Simulation summary

Calculations on TiMoRe₂ (space group No. 225) with DFT-r2SCAN yield a volume per atom of 15.1 A^3/atom.
With r2SCAN+rVV10, we obtain for PbGeF₄ (space group No. 129) a volume per atom of 14.4 A^3/atom.
Calculations on Li2PtH (space group R-3m) with DFT-r2SCAN yield a volume per atom of 10.7 A^3/atom.
With DFT-r2SCAN, we obtain for SrGa2Ge2 (space group P-3m1) a volume per atom of 23.2 A^3/atom.
Calculations on RbIn₄ (space group No. 139) with DFT-r2SCAN yield a volume per atom of 31.0 A^3/atom.
With DFT-r2SCAN, we obtain for AcZnPO (space group No. 129) a volume per atom of 19.4 A^3/atom.
With r2SCAN+rVV10, we obtain for Hg2UO4 (space group R-3m) a volume per atom of 16.0 A^3/atom.
With r2SCAN+rVV10, we obtain for NaIrS2 (space group R-3m) a volume per atom of 17.5 A^3/atom.
With r2SCAN+D4, we obtain for 1T-ZrS2 (space group P-3m1) a volume per atom of 23.2 A^3/atom.
Calculations on BaZnBi₂ (space group No. 139) with r2SCAN+rVV10 yield a volume per atom of 31.6 A^3/atom.
With DFT-r2SCAN, we obtain for CdSn₉Sb₂O₂₄ (space group No. 3) a volume per atom of 11.9 A^3/atom.
Calculations on YNiIr₃Zn (space group No. 187) with DFT-r2SCAN yield a volume per atom of 16.2 A^3/atom.
Calculations on Au₂Be₂Si (space group No. 139) with DFT-r2SCAN yield a volume per atom of 14.2 A^3/atom.
Calculations on NaCd(SCN)₃ (space group No. 176) with DFT-r2SCAN yield a volume per atom of 26.8 A^3/atom.
With DFT-r2SCAN, we obtain for Na₂AgSb (space group No. 63) a volume per atom of 26.3 A^3/atom. Experimentally, Na2AgSb (Cmcm) has a volume of 26.50 Å³/atom (diffraction).
With DFT-r2SCAN, we obtain for YbCdSn (space group No. 189) a volume per atom of 25.7 A^3/atom.
Calculations on scheelite-type NaLaW₂O₈ (space group No. 82) with DFT-r2SCAN yield a volume per atom of 13.9 A^3/atom.
Calculations on Li₄ZrPt₃Au₂ (space group No. 123) with DFT-r2SCAN yield a volume per atom of 15.2 A^3/atom.
With DFT-PBEsol, we obtain for SrAlSi3 (space group I4mm) a volume per atom of 19.9 A^3/atom.
Calculations on CaCuSb (space group No. 189) with DFT-r2SCAN yield a volume per atom of 22.1 A^3/atom. As measured, CaCuSb (P63/mmc) has a volume of 23.29 Å³/atom (diffraction).
Calculations on CsKLi₁₂S₇ (space group No. 174) with DFT-r2SCAN yield a volume per atom of 17.0 A^3/atom.
With DFT-r2SCAN, we obtain for HfGe (space group Cmcm) a volume per atom of 18.1 A^3/atom.
Calculations on CaF2 (space group Pnma) with DFT-r2SCAN yield a volume per atom of 12.3 A^3/atom. In the lab, CaF2 (Fm-3m) shows a volume of 13.50 Å³/atom (100 K, diffraction).
Calculations on CaZn₂P₂ (space group No. 164) with DFT-HSE06 yield a volume per atom of 19.3 A^3/atom. Experimentally, it has a volume of 19.31 Å³/atom (diffraction).